DFT results

Task: estimate the r²SCAN result for In$_3$BN$_2$P$_2$ (P$\bar{4}$m2).
Answer: volume 16.8 Å³ per atom

Q: What does M11-L give for Ti3N2 (R3m) (on the lattice of Hf3N2)?
A: The density of states within about 0.2 eV of the Fermi level is 0.733 states/eV per atom.

Q: What does GGA-PBEsol give for Zr$_3$N (P6$_3$22)?
A: The energy of formation is -1.03 eV per atom.

Task: estimate the GGA-PBEsol result for NaAuCdS2 (P3m1).
Answer: volume 22.0 Å³ per atom

Task: estimate the r²SCAN result for AgCuIn (I4mm) (-1.5% biaxial strain in the (100) plane) (remark: without LO-TO splitting).
Answer: top optical phonon 155 cm⁻¹

Task: estimate the sX-LDA result for Zn$_3$Se$_2$Te (P3m1).
Answer: theoretical band gap 1.32 eV

Task: estimate the vdW-DF result for dimanganese nitride (Mn$_2$N) (P6$_3$/mmc) (+3.6% biaxial strain in the (0001) plane).
Answer: lowest optical phonon at the zone centre (negative if imaginary) 154.3 cm⁻¹

Q: What does HSE06 give for ordered Ga$_{0.6}$Al$_{0.4}$P$_{0.4}$Sb$_{0.6}$ (R3m)?
A: The theoretical smallest direct gap is 0.800 eV.

Task: estimate the GGA-PBEsol result for La3YB4S12 (Pm).
Answer: lowest optical phonon at the zone centre (negative if imaginary) 25.97 cm⁻¹, mean electronic relative permittivity 6.432 and long-wavelength refractive index (mean over directions) 2.536

Task: estimate the PET-OMat-S (machine-learned potential) result for Mn4GaAl (Cmmm).
Answer: energy of formation -0.21 eV per atom

Q: What does PBEsol+DMFT give for Co$_2$ZnSn (I4/mmm)?
A: The largest lasting moment of a d shell in the paramagnet is 0.285 μB, the largest instantaneous moment of a d shell is 1.358 μB and the mass enhancement of the quasiparticles is 1.644.

Task: estimate the GGA-PBEsol result for ordered Sn$_{0.5}$Ge$_{0.5}$Se$_{0.5}$Te$_{0.5}$ (R3m) (+1.5% biaxial strain in the (0001) plane).
Answer: energy relative to the unstrained cell 3.153 meV/atom and mean in-plane stress, positive in tension 1.258 GPa

Q: What does MS2 give for GaTaO4 (Cmmm)?
A: The hole mass (harmonic mean over directions) is 1.756 m_e.

Task: estimate the HSE06 result for ordered Mg$_{0.25}$Zn$_{0.75}$O (I$\bar{4}$2m) (+1% uniaxial strain along [100], other dimensions held).
Answer: theoretical band gap 3.02 eV
Measurements on Mg0.25Zn0.75O (alloy, wurtzite, P63mc) find a band gap of 3.8 eV (film, 300 K, optical absorption).

Q: What does HISS give for Al5As3Sb2 (R3m)?
A: The theoretical band gap is 1.64 eV.

Task: estimate the GGA-PBEsol result for Y$_2$Sc$_2$CSn$_2$ (I4/mmm).
Answer: theoretical band gap 0.00 eV